DFT results

Ag4Al3 (space group I4mm, no. 107) (-1.2% biaxial strain in the (001) plane) was studied in DFT-PBEsol, where its cell volume per atom equals 16.2 Å3/atom.
Ti2TaNbNi2Al10 (space group I4/mmm, no. 139) was studied in DFT-PBEsol, where its cell volume per atom equals 15.0 Å3/atom.
InGa5P3As3 (space group Pmm2, no. 25) was studied in DFT (LDA), where its cell volume per atom equals 21.9 Å3/atom.
Within hybrid DFT (HSE06), Hf2ZrTiO8 (space group C2/m, no. 12) (+0.5% biaxial strain in the (001) plane) is found to have a cell volume per atom of 12.0 Å3/atom.
Ti2RhNiAg2Al2 (space group P-4m2, no. 115) was studied in DFT-PBEsol, where its cell volume per atom equals 14.6 Å3/atom.
Within GFN1-xTB (tight binding), WTi2S2Se4 (space group P3m1, no. 156) (-1% biaxial strain in the (0001) plane) (remark: doubtful: it relaxed to a cell whose proportions differ from the given one's by over 8%) is found to have a cell volume per atom of 18.2 Å3/atom.
Within DFT (r2SCAN), Sc8SnGe3N2 (space group Amm2) is found to have a cell volume per atom of 18.8 Å3/atom.
Within r2SCAN+D3(BJ)-ATM, Na2O (sodium oxide) (space group Fd-3m, no. 227) (-2% biaxial strain in the (111) plane) is found to have a cell volume per atom of 39.8 Å3/atom. Experimentally, unstrained Na2O (Fm-3m) has a volume of 14.25 Å³/atom (diffraction).
SrCd2Au2Al2 (space group R-3m, no. 166) was studied in optB88-vdW, where its cell volume per atom equals 22.8 Å3/atom.
Within MACE-MPA-0 (machine-learned potential), HfAuZn4 (space group P6/mmm) (-1.6% uniaxial strain along [0001]) is found to have a cell volume per atom of 16.1 Å3/atom.
Within HSE06+D3, C27H20OS2 (space group P-1, no. 2) is found to have a cell volume per atom of 10.5 Å3/atom.
PuO (space group R-3m, no. 166) (+1.6% uniaxial strain along [1-100]) was studied in DFT-PBEsol, where its cell volume per atom equals 14.2 Å3/atom.
NbNi2Si (space group Fm-3m, no. 225) was studied in DFT (LDA), where its cell volume per atom equals 12.1 Å3/atom.
Within DFT-PBEsol, orthorhombic osmium diboride (space group Pmmn, no. 59) is found to have a cell volume per atom of 9.1 Å3/atom. In the lab, it shows a volume of 9.14 Å³/atom (diffraction).
Within HISS, WCr2PtC (space group P4/mmm) (+1% biaxial strain in the (001) plane) (remark: doubtful) is found to have a cell volume per atom of 13.2 Å3/atom.
TaP (space group I41md) (+1% uniaxial strain along [001]) was studied in SCAN+rVV10, where its cell volume per atom equals 15.5 Å3/atom.
Within hybrid DFT (HSE06), V2MoTiN4 (space group P-6m2) is found to have a cell volume per atom of 9.0 Å3/atom.
Within hybrid DFT (HSE06), Cr3Ir13 (space group Amm2, no. 38) is found to have a cell volume per atom of 13.9 Å3/atom.
Within MACE-MPA-0 (machine-learned potential), Y4AlSiNO8 (space group P21/c, no. 14) is found to have a cell volume per atom of 13.8 Å3/atom. When it is measured, the volume is 13.43 Å³/atom (300 K, diffraction).
PbCdSTe (space group R3m, no. 160) (+1.5% biaxial strain in the (0001) plane) was studied in DFT (r2SCAN), where its cell volume per atom equals 27.6 Å3/atom.
Within OFR2, Nb3C2N (space group Immm, no. 71) is found to have a cell volume per atom of 11.0 Å3/atom.
Within DFT-PBEsol, CuPtNiGa (space group P4/nmm, no. 129) is found to have a cell volume per atom of 12.6 Å3/atom.
AgCuAuI2Br2 (space group C2, no. 5) was studied in DFT (r2SCAN), where its cell volume per atom equals 30.7 Å3/atom.
Within DFT (r2SCAN), Y3TaO7 (space group Cmcm, no. 63) (-1% biaxial strain in the (010) plane) is found to have a cell volume per atom of 13.0 Å3/atom. Experiment gives unstrained Y3TaO7 (C2221) a volume of 13.17 Å³/atom (diffraction).
C22H24S4 (space group P-1, no. 2) was studied in HSE06+D3(BJ) (remark: doubtful: the cell isn't fully relaxed), where its cell volume per atom equals 9.9 Å3/atom. Experimentally, it has a volume of 10.50 Å³/atom (293 K, diffraction).
Within SevenNet-l3i5 (machine-learned potential), La2Pt3ZnSn4 (space group P-4m2, no. 115) (+3% biaxial strain in the (001) plane) is found to have a cell volume per atom of 23.6 Å3/atom.
antiperovskite Ca3SnO (space group Pm-3m) (-0.75% uniaxial strain along [111]) was studied in DFT-PBEsol, where its cell volume per atom equals 21.6 Å3/atom. In the lab, unstrained Ca3SnO (Pm-3m) shows a volume of 22.59 Å³/atom (diffraction).
Ag3BiSe4 (space group C2/m) was studied in DFT (r2SCAN), where its cell volume per atom equals 23.3 Å3/atom.
HfTiCSi (space group Pm, no. 6) was studied in DFT-PBEsol, where its cell volume per atom equals 13.8 Å3/atom.
Within DFT-PBEsol, CsRbMgCrH6 (space group P3m1, no. 156) (spins alternating (10-11) planes) is found to have a cell volume per atom of 16.3 Å3/atom.
Ti2Rh4Ni2B (space group I4/mmm, no. 139) (+2% uniaxial strain along [110]) was studied in MACE-MPA-0 (machine-learned potential), where its cell volume per atom equals 13.1 Å3/atom.
Al6NPAs4 (space group Pm) was studied in GFN1-xTB (tight binding), where its cell volume per atom equals 19.7 Å3/atom.